Computed values

Crystal	Symmetry	Case	measured	Functional	Remark	Result
MoNi3	Pm-3n	-	MoNi3 (Pmmn): volume 11.90 Å³/atom (diffraction)	HISS	-	average volume per atom 11.4 Å³ per atom
TiCuZnCd	Pmmm	on the lattice of TiCuZnAl	-	hybrid DFT (HSE06)	doubtful: it relaxed to a cell whose proportions differ from the given one's by over 8%	DOS within ~0.2 eV of EF 0.669 states/eV per atom; mean magnitude of the group velocity on the Fermi surface 3.320 10⁵ m/s
NaKInGaF6	F-43m	applied [001]–[110] shear of +1.5%	-	hybrid DFT (HSE06)	-	average nearest-neighbour interatomic distance 2.150 Å; min. Ga–1NN distance 1.903 Å; maximum distance from Ga to its first-shell neighbors 1.905 Å
ordered AlSe0.5S0.5	P2/m	-	-	BLYP+D3(BJ)	-	conduction-band effective mass 0.41 m₀
Ti3Mg5	Pmmm	in the Ti3In5 lattice	-	SCAN	-	DOS within ~0.2 eV of EF 0.638 states/eV per atom; spin polarization P close to the Fermi level -5.04 %; largest local spin magnetic moment μ_spin 1.146 Bohr magnetons
Pb3Ge3S2Se2Te2	Cm	-	-	hybrid DFT (HSE06)	-	computed direct band gap 1.369 eV; directional harmonic mean hole mass ⟨1/mh*⟩⁻¹ 0.294 m₀
CoPdNi4	P3m1	+2.4% uniaxial deformation along [11-20]	-	WC	-	magnetic moment per atom 0.76 μB/atom
KRbZnSe2	Ima2	-	-	DFT (PBEsol)	-	computed band-gap energy 2.14 eV
Ni2CoGa	F-43m	-	-	DFT (PBEsol)	-	ΔHf -0.17 eV per atom
BaPd	P63/mmc	-	-	DFT (PBEsol)	-	minimum optical phonon frequency ω_min at the Γ point (imaginary modes negative) 56.35 cm-1
ordered HgS0.75Te0.25	P-4m2	-	-	B1WC	doubtful: the k-mesh, or the interpolation on it, may be too coarse	computed direct band gap 0.422 eV
GeBi4Te7	P-3m1	-2.4% axial strain along [11-20] at fixed cross-section	-	GFN1-xTB (tight binding)	-	energy relative to the unstrained structure 5.898 meV atom⁻¹; σ_uniaxial (tensile > 0) -2.855 GPa
Ag3Ga	Pm-3m	-	-	DFT (r2SCAN)	without LO-TO splitting	highest-frequency Γ mode without LO–TO splitting 160 cm-1
AuAlSe2	C2/c	-	-	PBEsol+D3	-	computed band-gap energy 0.92 eV
Pt2CuAl	P4/mmm	-	-	DFT (PBEsol)	-	electron-phonon resistivity at 300 K 11.5 μΩ-cm
B1 magnesium sulfide	-	-	-	DFT (r2SCAN)	-	computed band-gap energy 3.45 eV
Co4Pd	Immm	-	-	DFT (PBEsol)	-	magnetic moment per atom 1.42 μB/atom
Mg2PtZn3	R-3m	-	-	hybrid DFT (HSE06)	-	computed band-gap energy 0.00 eV
ordered Si0.5Ge0.5	P3m1	-	-	Tersoff (force field)	-	minimum optical phonon frequency ω_min at the Γ point (imaginary modes negative) 71.62 cm-1
Zn4SeS2Te	Cm	+3.6% axial strain along [100] at fixed cross-section	-	hybrid DFT (HSE06)	-	minimum optical phonon frequency ω_min at the Γ point (imaginary modes negative) 56.66 cm-1
Mg3CdSSeTe2	Cm	-	-	hybrid DFT (HSE06)	-	average volume per atom 29.3 Å³ per atom
PdInSb	Fmmm	-	-	hybrid DFT (HSE06)	doubtful: it includes the strain energy of another functional's geometry	ΔHf -0.40 eV per atom
Hg2SnSiAs4	I-42m	-	-	SevenNet-0 (machine-learned potential)	-	average volume per atom 27.7 Å³ per atom
HgAs2	Fmmm	-	-	DFT (PBEsol)	without LO-TO splitting	highest-frequency Γ mode without LO–TO splitting 209 cm-1
TiO	P-62m	-	-	AM05	-	DOS within ~0.4 eV of EF 0.286 states/eV per atom
Ag2MgSiTe4	I-42m	-	-	SevenNet-l3i5 (machine-learned potential)	without LO-TO splitting	highest-frequency Γ mode without LO–TO splitting 329 cm-1
rhombohedral KNbO3	R3m	+3% uniaxial strain along [11-20]	unstrained KNbO3 (orthorhombic, Amm2): thermal conductivity 4 W/(m K)	DFT (r2SCAN)	-	minimum optical phonon frequency ω_min at the Γ point (imaginary modes negative) 129.9 cm-1; κl,avg (300 K) 8.661 W m-1 K-1; in-plane (⊥ c) lattice thermal conductivity at room temperature 8.679 W m-1 K-1; lattice contribution to the c-axis thermal conductivity at room temperature 8.626 W m-1 K-1; average lattice thermal conductivity of the isotopically pure crystal at room temperature 8.708 W m-1 K-1
LiIn2BiI6	R3	-	-	PET-MAD-S 1.6 (machine-learned potential)	-	minimum optical phonon frequency ω_min at the Γ point (imaginary modes negative) 13.59 cm-1
RbScCdBr6	P312	-	-	MACE-MPA-0 (machine-learned potential)	without LO-TO splitting	highest-frequency Γ mode without LO–TO splitting 236 cm-1
Cu3Al3Se4S2	Cm	-	-	DFT (LDA)	-	average volume per atom 19.9 Å³ per atom
MoSTe	R3m	+2% biaxial strain in the (0001) plane, other dimensions held	-	r²SCAN+D3(BJ)	-	average nearest-neighbour interatomic distance 2.536 Å; min. Mo–1NN distance 2.444 Å; maximum distance from Mo to its first-shell neighbors 2.719 Å
LuRu2	Fd-3m	-	LuRu2 (C14, P63/mmc): band gap 0 eV (a metal, no gap)	MS2	-	computed band-gap energy 0.00 eV